First-principles data

compound  symmetry  system  measured  functional  remark  result
Fe<sub>3</sub>Co<sub>3</sub>Pb<sub>2</sub>C<sub>2</sub>  No. 47  -  -  optB86b-vdW  -  density of electronic states g(E) within roughly 0.2 eV on either side of the Fermi level 0.837 states/eV per atom; spin polarisation of the electronic states near the Fermi level -11.89 %; maximum local spin moment 1.115 μ_B
Zr3Ti2N5  C2/m  +2.25% shear strain between [001] and [010]  -  revPBE  -  density of electronic states g(E) within roughly 0.2 eV on either side of the Fermi level 0.392 states/eV per atom
La<sub>2</sub>CoO<sub>4</sub>  No. 139  (001) biaxial strain, ε = +1.2%  unstrained La2CoO4 (Cmce): volume = 13.50 Å³/atom (diffraction)  PBEsol  -  average volume per atom 13.0 Å3/atom
W2S3Se  -  sheet  -  WC  doubtful  IP 5.69 eV
MnFeNi2  I-4m2  +3.6% biaxial strain in the (001) plane  -  PBEsol  not the ground state  out-of-plane strain ε<sub>⊥</sub> for the (001) orientation -4.803 %
Mg4Mn12CdGa12  I-43m  -  -  PBE  -  lattice parameter a 9.637 angstrom
GaAlNP  No. 156  -  -  MACE-MPA-0 (machine-learned potential)  -  average volume per atom 15.2 Å3/atom
ScSbSeTe<sub>2</sub>  -  sheet, with the lattice vectors of AsSbSeTe<sub>2</sub>  -  PBE  -  IP 5.23 eV